Simulation summary

[MACE-MPA-0 (machine-learned potential)] CsLiNb2Se6 [R32]: mean atomic volume = 26 A^3/atom
[GGA-PBEsol] Ge2Sn5C5 [P3m1], at a pressure of 1 GPa: mean atomic volume = 17 A^3/atom
[PBE+U] LuEu2Ni2P3 [Cmcm]: mean atomic volume = 19 A^3/atom
[PET-OMat-S (machine-learned potential)] In4NPAs2 [Pm], Pm order with 62% unlike pairs: mean atomic volume = 25 A^3/atom
[CHGNet 0.3.0 (machine-learned potential)] LaTaN2F2 [Cmc21]: mean atomic volume = 15 A^3/atom
[r²SCAN] GeSn2N4 [P2_1/m], +1.5% [001] uniaxial strain: mean atomic volume = 15 A^3/atom
[GGA-PBEsol] Li2RhGa [F-43m]: mean atomic volume = 13 A^3/atom; vs observed: volume 13.72 Å³/atom (diffraction)
[MACE-MPA-0+D3(BJ) (machine-learned potential)] In2GaAlO6 [Cm], +1% biaxial strain in the (100) plane: mean atomic volume = 12 A^3/atom
[r²SCAN] YbTiWO6 [P4mm]: mean atomic volume = 13 A^3/atom
[PET-OMat-S (machine-learned potential)] TiSiO4 [Cmmm]: mean atomic volume = 9 A^3/atom
[PET-OMAD-S (machine-learned potential)] zinc-blende BeS: mean atomic volume = 14 A^3/atom
[rev-vdW-DF2] CdP2SnS6 [R-3], R-3 order with 0% unlike pairs: mean atomic volume = 23 A^3/atom
[GGA-PBE] Mg2TiSiO6 [R3]: mean atomic volume = 10 A^3/atom
[PET-OMat-S (machine-learned potential)] Mo3RuCo2Si3 [P3m1]: mean atomic volume = 15 A^3/atom
[GGA-PBEsol] MgZn3Se2Te2 [P3m1]: mean atomic volume = 26 A^3/atom
[PET-OMat-S+D3(BJ) (machine-learned potential)] ReSSe [P-1], (001) in-plane biaxial strain of -1%: mean atomic volume = 19 A^3/atom
[SevenNet-0 (machine-learned potential)] Ga3V3As8 [P-6]: mean atomic volume = 25 A^3/atom
[r²SCAN] half-Heusler TiCoSb [F-43m]: mean atomic volume = 17 A^3/atom
[PET-MAD-S 1.6 (machine-learned potential)] B2 WMo, (001) in-plane biaxial strain of +0.75%: mean atomic volume = 16 A^3/atom
[GGA-PBE] LaCrSb3 [Pbcm]: mean atomic volume = 26 A^3/atom
[r2SCAN+rVV10] CoSnF6 [Fm-3m]: mean atomic volume = 16 A^3/atom; vs observed: CoSnF6 (R-3): volume 13.65 Å³/atom (diffraction)
[GGA-PBEsol] ZrTa7C8 [I4/mmm]: mean atomic volume = 11 A^3/atom
[r²SCAN] Sn2GeSi [P-4m2], -0.5% [110] uniaxial strain: mean atomic volume = 28 A^3/atom
[PET-MAD-S 1.6 (machine-learned potential)] Mg2CdHg2Te5 [I-4m2], +1.5% biaxial strain in the (110) plane: mean atomic volume = 35 A^3/atom